Computed values

Crystal & Space group & System & Theory & Remark & Result & expt. \\
\hline
HfZr$_{2}$Ta$_{3}$Mn$_{6}$ & Cmmm & - & SevenNet-l3i5 (machine-learned potential) & - & VRH shear modulus G 23.95 GPa; Young's modulus E in the Hill approximation 68.66 GPa; highest phonon frequency at q = 0 for the cell used in the calculation 212.7 cm-1; ΔH$_{mix}$ relative to HfTaMn$_{2}$ (P4/mmm) and ZrTaMn$_{2}$ (P4/mmm) 0.853 meV/atom; ν$_{VRH}$ 0.433; longitudinal sound velocity v$_{l}$ (polycrystalline) 4.306 km/s & - \\
SrPbF$_{6}$ (strontium hexafluoroplumbate(IV)) & R$\bar{3}$ & - & HSE06 & - & mean atomic volume 22.4 Å^3/atom & SrPbF6 (P42/mmc): volume 15.20 Å³/atom (diffraction) \\
Pd$_{3}$In & Pm$\bar{3}$m & +2% [001] uniaxial strain, lateral dimensions fixed & PBEsol & - & D(E) averaged from about 0.2 eV below to about 0.2 eV above E$_{F}$ 0.842 states/eV per atom; Fermi velocity averaged over the Fermi surface 3.449 10⁵ m/s; strain energy 3.717 meV/atom; applied uniaxial stress (σ > 0 for tension) 3.786 GPa & - \\
ordered Mg$_{0.25}$Zn$_{0.75}$F$_{2}$ & Immm & - & PBEsol & - & average electron effective mass 0.46 m_0 & - \\
Ba2AuO2F & R-3m & - & r2SCAN & - & ΔH$_{f}$ -2.52 eV/atom & - \\
TiP2O6F2 & P-3m1 & - & LDA & doubtful: it relaxed to a cell whose proportions differ from the given one's by over 8% & mean atomic volume 11.4 Å^3/atom & - \\
Ba$_{5}$Ta$_{4}$O$_{15}$ & P$\bar{3}$m1 & -0.8% uniaxial deformation along [1$\bar{1}$00] & r2SCAN & without LO-TO splitting & maximum zone-center phonon frequency (no LO-TO splitting) 866 cm-1 & - \\
B$_{4}$AsP$_{3}$ & P$\bar{4}$3m & - & AM05 & - & ΔH$_{f}$ -0.32 eV/atom & - \\
CrNiP & P-62m & - & PBEsol & - & D(E) averaged from about 0.2 eV below to about 0.2 eV above E$_{F}$ 0.810 states/eV per atom; spin polarization near the Fermi level -10.49 %; max. atomic spin moment m$_{s}$ 1.010 μB & - \\
Zr3C2 & P-3m1 & - & rev-vdW-DF2 & - & D(E) averaged from about 0.2 eV below to about 0.2 eV above E$_{F}$ 0.508 states/eV per atom & - \\
Al$_{3}$P$_{2}$As & C222 & at a pressure of 3 GPa & r2SCAN & - & first-shell P bond distance (max.) 2.360 Å; dilatation ΔV/V -3.208 % & - \\
RbLiSe & P$\bar{6}$m2 & - & PET-OMat-S+D3(BJ) (machine-learned potential) & - & ΔH$_{f}$ -1.18 eV/atom & - \\
Zr$_{2}$Nb$_{2}$Zn & I4/mmm & - & PET-OMAD-S (machine-learned potential) & - & min. optical phonon freq. at Γ (imag. as negative) 89.86 cm-1 & - \\
CoB (cobalt monoboride) & Pnma & (001) in-plane biaxial strain of +1.6%, no out-of-plane cell relaxation & HSE06 & without LO-TO splitting & maximum zone-center phonon frequency (no LO-TO splitting) 686 cm-1 & - \\
ZrIrCu & Cmcm & - & HSE06 & - & mean atomic volume 16.4 Å^3/atom & - \\
Na$_{2}$Ga$_{2}$OSe$_{3}$ & C2 & +0.5% uniaxial deformation along [010] & r2SCAN & - & static dielectric constant κ 10.2 & - \\